DFT results

## Ba2HfS4 (Pbam)
DD-RSH-CAM results
calculated E_g: 2.74 eV

## tetragonal AlCo6Ni (P4/mmm)
HSE results
calculated E_g: 0.00 eV

## trigonal Se4Te2VW2 (P3m1), -3% biaxial strain in the (0001) plane
vdW-DF-cx results
calculated E_g: 0.00 eV

## Hf3S5Te (P3m1), +1.2% biaxial strain in the (0001) plane
vdW-DF-cx results
calculated E_g: 0.00 eV

## trigonal PtS6SnW (P3m1), on the lattice of VSnPtS6
HSE12s results
calculated E_g: 0.00 eV

## CdSnO2 (Pmm2), at 8 GPa
HISS results
calculated E_g: 1.04 eV

## Cs2BaPb2Te4 (C2/m), +2.4% shear strain between [001] and [010]
HSE results
calculated E_g: 1.39 eV

## orthorhombic Al3CuNiPt (Pmm2), at 2.5 GPa
LDA results
calculated E_g: 0.00 eV

## hexagonal S9Sb2Si3 (P63/m)
DD-PBE0 results
calculated E_g: 2.87 eV

## trigonal Pb6SSe3Te2 (P3m1)
HSE results
calculated E_g: 0.94 eV

## cubic FNa3Te (Pm-3m)
DSH results
calculated E_g: 3.92 eV

## cubic CoCuIrTi (F-43m)
HSE results
calculated E_g: 0.00 eV

## triclinic CuF6Zr (P-1)
HSE results
calculated E_g: 3.82 eV

## trigonal Co6Ge4Ni (P3m1)
MVS results
calculated E_g: 0.00 eV

## hexagonal AgAl2CuO4 (P-6m2)
r²SCAN results
calculated E_g: 1.33 eV

## orthorhombic AlGaSSe2 (Imm2)
vdW-DF-cx results
calculated E_g: 2.01 eV

## hexagonal Se4Sn3Te2 (P-6m2)
HSEsol results
calculated E_g: 0.00 eV

## Ba2CaRuSe6 (I4/m), -2.4% biaxial strain in the (001) plane
SOGGA results
calculated E_g: 0.00 eV

## Sn2Cd3Se3Te2 (R-3m)
HSE results
calculated E_g: 0.00 eV

## triclinic Br6GaK (P1)
GLLB-SC results
calculated E_g: 3.88 eV

## tetragonal ordered Mg0.5Cd0.5S (P4/mmm), at 6 GPa
HSE results
calculated E_g: 1.20 eV

## rhombohedral NOV6 (R-3)
HSE results
calculated E_g: 0.00 eV

## orthorhombic Mg2Pb3S2Se3 (Imm2), -0.75% uniaxial strain along [100]
HSE results
calculated E_g: 1.10 eV

## Ba2SrTi3O9 (Cm), +4.5% shear strain between [001] and [100]
r²SCAN results
calculated E_g: 2.54 eV

## orthorhombic HLiTe (Pmc21), +2.25% biaxial strain in the (100) plane
GGA-PBEsol results
calculated E_g: 1.88 eV

## tetragonal HfO4Sn (P-4m2), at 6 GPa
HSE results
calculated E_g: 3.45 eV

## monoclinic K2MgSSe3Zr (C2/m), C2/m order with 44% unlike pairs
M05 results
calculated E_g: 2.66 eV

## monoclinic C5H5BO4 (P21/c), -2.4% biaxial strain in the (001) plane
r²SCAN+D3(BJ)-ATM results
calculated E_g: 2.57 eV

## cubic Ba2IrNbO6 (Fm-3m)
DD-r²SCANH results
calculated E_g: 2.84 eV

## monoclinic S3Zr2 (C2/m), -1.5% uniaxial strain along [100]
r²SCAN results
calculated E_g: 0.00 eV

## tetragonal Al3Ba2Cd4Cu (P-4m2)
GGA-PBEsol results
calculated E_g: 0.00 eV

## Ag2Mo2O7 (P-1)
GW (G₀W₀@r²SCAN) results
calculated E_g: 3.65 eV
measured: band gap 2.63 eV (diffuse reflectance)